{"compound": "Ni2AgCu5", "space_group": "C2/m, No. 12", "system": "biaxial ε_∥ = +1%, (010) plane", "method": "EAM (force field)", "strain energy [meV per atom]": 1.233, "average in-plane stress (σ_xx + σ_yy)/2 (tensile > 0) [GPa]": 1.613}
{"compound": "Cd3ZnS2Te2", "space_group": "P3m1", "method": "LDA", "remark": "doubtful: the gap is so narrow that the bands may be crossed or inverted", "calculated energy gap [eV]": 0.02}
{"compound": "Mn4N", "space_group": "Pm-3m, No. 221", "system": "biaxial ε_∥ = +1.5%, (110) plane", "method": "r²SCAN", "net magnetic moment μ [Bohr magnetons per atom]": 2.83, "expt.": "unstrained Mn4N (ε, Pm-3m): saturation moment per atom 0.228 μB (77 K, magnetic measurement)"}
{"compound": "CdSe", "space_group": "R-3m, No. 166", "method": "PBEsol+D3", "effective mass of electrons [mₑ]": 0.06, "expt.": "CdSe (wurtzite, P63mc): electron mass 0.13 m_e (300 K)"}
{"compound": "C10H12N2O8S2", "space_group": "P-1, No. 2", "system": "2 GPa", "method": "r2SCAN+D3(BJ)", "calculated energy gap [eV]": 3.90}
{"compound": "MgLiP", "space_group": "P4/nmm, No. 129", "method": "PBEsol", "volume [Å³/atom]": 15.7}
{"compound": "SmSF", "space_group": "P4/nmm, No. 129", "method": "MACE-MPA-0 (machine-learned potential)", "volume [Å³/atom]": 17.5, "expt.": "volume 17.18 Å³/atom (diffraction)"}
{"compound": "zinc-blende MgSe", "method": "PET-MAD-S 1.6 (machine-learned potential)", "volume [Å³/atom]": 26.4}
{"compound": "Fe2Rh2Pd3", "space_group": "R3m, No. 160", "method": "r²SCAN", "DOS within ~0.2 eV of E_F [states/eV per atom]": 0.914, "spin polarization near the Fermi level [%]": -28.45, "largest on-site spin moment [μ_B]": 3.329}
{"compound": "cubic Hf3N4", "space_group": "I-43d, No. 220", "system": "+2.4% uniaxial deformation along [111]", "method": "r²SCAN", "effective mass of electrons [mₑ]": 0.41}
{"compound": "ScSnN", "space_group": "P-6m2, No. 187", "method": "PET-MAD-S 1.6 (machine-learned potential)", "formation enthalpy [eV per atom]": -0.86}
{"compound": "PbSnS3", "space_group": "Pm-3m, No. 221", "system": "12 GPa", "method": "LDA", "DOS within ~0.2 eV of E_F [states/eV per atom]": 0.247, "VRH shear modulus G [GPa]": 47.44, "aggregate Young's modulus Y (VRH) [GPa]": 126.1, "elastic stiffness constant C11 [GPa]": 237.1, "elastic stiffness constant C12 [GPa]": 65.74, "elastic stiffness constant C44 [GPa]": 31.22}
{"compound": "Sc4RuPd2Zn", "space_group": "R-3m, No. 166", "method": "optPBE-vdW", "DOS within ~0.2 eV of E_F [states/eV per atom]": 0.600}
{"compound": "Bi4O3Te3", "space_group": "R3m", "method": "r2SCAN+D3(BJ)", "effective mass of electrons [mₑ]": 0.23}
{"compound": "BaSnCuSe3", "space_group": "P2_1/m, No. 11", "method": "r²SCAN", "formation enthalpy [eV per atom]": -0.99}
{"compound": "Cu2Ag", "space_group": "I4/mmm, No. 139", "method": "PBEsol", "D_calc [g/cc]": 9.873, "average distance from each atom to its closest neighbor [Å]": 2.544, "lattice constant a [Å]": 2.745, "c-axis length [Å]": 10.49, "avg. NN distance at the Cu site (12 neighbors) [Å]": 2.635}
{"compound": "RuCo5", "space_group": "P-62m, No. 189", "method": "r²SCAN", "polycrystalline shear wave velocity [km/s]": 2.705, "Debye temperature Θ_D from the average sound velocity [K]": 402.9}
{"compound": "21R-SiC", "method": "PET-MAD-S 1.6 (machine-learned potential)", "volume [Å³/atom]": 10.3, "expt.": "SiC (P3m1): volume 10.33 Å³/atom (diffraction)"}
{"compound": "HfSSe", "space_group": "P6_3mc, No. 186", "method": "rev-vdW-DF2", "bulk modulus [GPa]": 36}
{"compound": "Y2Si2O7", "space_group": "Fd-3m", "system": "-0.5% uniaxial strain along [110]", "method": "PBEsol", "remark": "doubtful", "effective mass of electrons [mₑ]": 1.22}
{"compound": "Hf3TaS2Te5Se", "space_group": "Pm", "system": "-3% biaxial strain in the (010) plane", "method": "r²SCAN", "DOS within ~0.4 eV of E_F [states/eV per atom]": 0.355}
{"compound": "Mo3Si4Ge2", "space_group": "C2", "method": "PET-OMAD-S (machine-learned potential)", "formation enthalpy [eV per atom]": -0.44}
{"compound": "CsInBr3", "space_group": "R-3, No. 148", "method": "r2SCANh", "calculated energy gap [eV]": 1.27}
{"compound": "MgRhCo2C", "space_group": "P4/mmm, No. 123", "method": "rSCAN", "DOS within ~0.2 eV of E_F [states/eV per atom]": 0.512, "spin polarization near the Fermi level [%]": 4.43, "largest on-site spin moment [μ_B]": 1.230}